{"formula": "orthorhombic W2Mo (001)", "sg": "Fmmm", "case": "film thickness 13.5 Å", "xc": "DFT (PBEsol)", "density of states N(E) averaged over approximately EF ± 0.2 eV [states/eV per atom]": 0.639}
{"formula": "rhombohedral GeSnSTe", "sg": "R3m", "xc": "DFT (PBE)", "cell length a [Å]": 4.168, "unit-cell parameter c [Å]": 21.96}
{"formula": "gamma-gallium selenide", "sg": "R3m", "case": "isolated sheet, 3-layer-thick film", "xc": "r2SCAN+D3(BJ)", "remark": "doubtful", "valence band maximum below the vacuum level [eV]": 5.59, "lab value": "GaSe (P-6m2): ionisation energy 5.4 eV (ultraviolet photoemission in ultrahigh vacuum)"}
{"formula": "zinc-blende boron phosphide", "xc": "r2SCAN+D4", "average volume per atom [Å3/atom]": 11.5, "lab value": "volume 11.68 Å³/atom (diffraction)"}
{"formula": "monoclinic ordered Ta0.5Nb1.5O5", "sg": "Cm", "xc": "DFT (PBEsol)", "average distance between Ta and its 6 nearest neighbours [Å]": 1.984, "average distance between Nb and its 6 nearest neighbours [Å]": 1.990}
{"formula": "orthorhombic HfZrN (100)", "sg": "Pmn21", "case": "film thickness 8.1 Å", "xc": "DFT (PBEsol)", "computed band gap [eV]": 0.00}
{"formula": "monoclinic ordered Hf0.5Zr0.5H2", "sg": "C2/m", "xc": "r2SCAN meta-GGA", "density of states N(E) averaged over approximately EF ± 0.2 eV [states/eV per atom]": 0.178}
{"formula": "rhombohedral SnBiSbTe4", "sg": "R3m", "xc": "HSE06 hybrid DFT", "remark": "doubtful: the step to a band edge, which was taken from another method's bands, may not hold here", "computed lowest direct bandgap [eV]": 0.479}
{"formula": "monoclinic MgPbSSe", "sg": "Cm", "case": "chlorine on the sulfur site (ClS), 11.1% Cl doping, -1.6% biaxial strain in the (11-20) plane", "xc": "DFT (PBE)", "cell length a [Å]": 6.878, "cell length b [Å]": 4.112, "unit-cell parameter c [Å]": 7.041, "average distance from the impurity site to the 6 nearest atoms [Å]": 2.969, "change in cell volume per atom [%]": 0.471}
{"formula": "indium arsenide (InAs)", "case": "(110)-cut slab, slab thickness of about 9 Å", "xc": "HSE06@PBE", "valence band maximum below the vacuum level [eV]": 5.22}
{"formula": "triclinic NaLi3PbO4", "sg": "P-1", "xc": "DFT (PBEsol)", "mean clamped-ion dielectric constant": 4.191, "static refractive index n(0) averaged over directions": 2.047}
{"formula": "ZB gallium arsenide (110)", "case": "film thickness 10.2 Å", "xc": "rSCAN", "computed lowest direct bandgap [eV]": 1.242, "lab value": "bulk GaAs (zincblende, F-43m): band gap 1.42 eV (300 K, spectroscopic ellipsometry)"}
{"formula": "In2AlAs2Sb", "sg": "Imm2", "case": "(100) surface, 4.3 Å film", "xc": "PW91", "valence band maximum below the vacuum level [eV]": 5.13}
{"formula": "B1 magnesium oxide (001)", "case": "film thickness 8.4 Å", "xc": "rigid-ion Morse (force field)", "surface energy [J/m2]": 1.11, "lab value": "surface energy 1.2 J/m² ((001) face, extrapolated to 0 K, cleavage or contact angle)"}
{"formula": "trigonal CdHgSSe (11-20)", "sg": "P3m1", "case": "film thickness 4.2 Å", "xc": "DFT (PBE)", "remark": "doubtful: it includes the strain energy of another functional's geometry", "surface energy [J/m2]": 0.14}
{"formula": "cubic ordered Na0.75Li0.25Cl", "sg": "P-43m", "xc": "DFT (PBE)", "mean clamped-ion dielectric constant": 2.162, "static refractive index n(0) averaged over directions": 1.470, "signed birefringence (nε − nω)": 0.000}
{"formula": "monoclinic aluminum niobate (100)", "sg": "C2/m", "case": "film thickness 11.7 Å", "xc": "revPBE", "valence band maximum below the vacuum level [eV]": 7.47}
{"formula": "rutile GeO2", "sg": "P42/mnm", "case": "(001) surface, 7.2 Å film", "xc": "SevenNet-l3i5 (machine-learned potential)", "surface energy [J/m2]": 1.93}
{"formula": "Y2Sc3N5", "sg": "R-3m", "case": "neutral Y vacancy, 30-atom cell", "xc": "DFT-LDA", "computed largest Eg near the Fermi energy [eV]": 0.556, "computed energy of the lowest unoccupied state relative to the highest occupied state [eV]": 0.000}
{"formula": "trigonal HfTa2C3", "sg": "P-3m1", "xc": "PET-MAD-S 1.6 (machine-learned potential)", "G_Hill [GPa]": 147.9, "polycrystalline Young's modulus (Hill) [GPa]": 369.5, "C11 [GPa]": 440.5, "C12 [GPa]": 133.3, "C13 [GPa]": 175.4, "C33 [GPa]": 362.8}
{"formula": "orthorhombic nickel diantimonide (NiSb2)", "sg": "Pnnm", "case": "(010) surface, film thickness 6.4 Å", "xc": "DFT (PBE)", "⟨dNN⟩ [Å]": 2.517, "extent of the slab's atomic coordinates along the surface normal [Å]": 4.799, "closest atom–atom distance [Å]": 2.508}
{"formula": "tetragonal InGe2NbO8", "sg": "I-4m2", "xc": "mBJ", "remark": "doubtful", "hole eff. mass (directional harmonic avg.) [m0]": 1.619}
{"formula": "Pb4SnSe5", "sg": "I4/mmm", "xc": "DFT (PBE)", "G_Hill [GPa]": 27.70, "polycrystalline Young's modulus (Hill) [GPa]": 69.61, "C11 [GPa]": 82.84, "C12 [GPa]": 47.73, "C13 [GPa]": 12.26, "C33 [GPa]": 118.1}
{"formula": "tetragonal Cu2TlTe2", "sg": "I4/mmm", "xc": "DFT (PBE)", "density of states N(E) averaged over approximately EF ± 0.4 eV [states/eV per atom]": 0.349}